- hexagonal BaCaSn intermetallic (P6$_{3}$mc, hexagonal): HSE06 hybrid DFT calculated E$_{g}$ (direct) 0.75 eV, calculated band gap with SOC 0.12 eV, calculated E$_{g}$^dir (with SOC) 0.73 eV
- CsAcVS4 (P21/m): HSE06 hybrid DFT calculated E$_{g}$ (direct) 1.90 eV, calculated band gap with SOC 1.90 eV
- monoclinic sodium chromium selenide NaCr$_{5}$Se$_{8}$ (C2/m, monoclinic): HSE06 hybrid DFT calculated E$_{g}$ (direct) 1.08 eV
- CuAlBr3Cl (P1): HSE06 hybrid DFT calculated E$_{g}$ (direct) 4.30 eV, calculated band gap with SOC 4.25 eV [measured: CuAlBr3Cl (alloy, P-42c): optical gap 4.39 eV (diffuse reflectance onset)]
- orthorhombic AgHI$_{2}$ (Pccm, orthorhombic): HSE06 hybrid DFT calculated E$_{g}$ (direct) 3.62 eV, calculated band gap with SOC 3.32 eV, calculated E$_{g}$^dir (with SOC) 3.32 eV
- trigonal calcium beryllium oxide CaBeO$_{2}$ (P3$_{1}$21, trigonal): HSE06 hybrid DFT calculated E$_{g}$ (direct) 7.07 eV, calculated band gap with SOC 6.88 eV
- orthorhombic barium lanthanum gallium selenide Ba$_{2}$LaGaSe$_{5}$ (Cmc2$_{1}$, orthorhombic): HSE06 hybrid DFT calculated E$_{g}$ (direct) 1.76 eV, calculated band gap with SOC 1.68 eV
- orthorhombic calcium phosphide Ca$_{3}$P$_{4}$ (Fdd2, orthorhombic): HSE06 hybrid DFT calculated E$_{g}$ (direct) 1.73 eV, calculated band gap with SOC 1.47 eV
- monoclinic SnSc$_{2}$Po$_{4}$ (C2/m, monoclinic): r2SCAN+rVV10 calculated E$_{g}$ (direct) 0.60 eV, calculated band gap with SOC 0.00 eV
- cubic francium silver iron fluoride Fr$_{2}$AgFeF$_{6}$ (Fm$\bar{3}$m, cubic): HSE06 hybrid DFT calculated E$_{g}$ (direct) 4.04 eV, calculated band gap with SOC 3.97 eV
- triclinic C$_{18}$H$_{5}$F$_{5}$ (P$\bar{1}$, triclinic): HSE06 hybrid DFT calculated E$_{g}$ (direct) 2.88 eV, calculated band gap with SOC 2.88 eV
- Cs3AcO3 (Imma): r2SCAN+rVV10 calculated E$_{g}$ (direct) 1.55 eV, calculated band gap with SOC 1.36 eV
- monoclinic Cu$_{2}$Ba$_{2}$P$_{2}$Te$_{2}$O$_{13}$ (C2/c, monoclinic): HSE06 hybrid DFT calculated E$_{g}$ (direct) 3.97 eV, calculated band gap with SOC 3.80 eV
- Sr3CaPu2N6 (C2/m): r2SCAN meta-GGA calculated E$_{g}$ (direct) 0.69 eV, calculated band gap with SOC 0.41 eV
- Rb2SbF5 (Cmcm): HSE06 hybrid DFT calculated E$_{g}$ (direct) 6.24 eV, calculated band gap with SOC 6.09 eV, calculated E$_{g}$^dir (with SOC) 6.21 eV
- Ca2MgN2 (P21/c): HSE06 hybrid DFT calculated E$_{g}$ (direct) 2.42 eV, calculated band gap with SOC 2.42 eV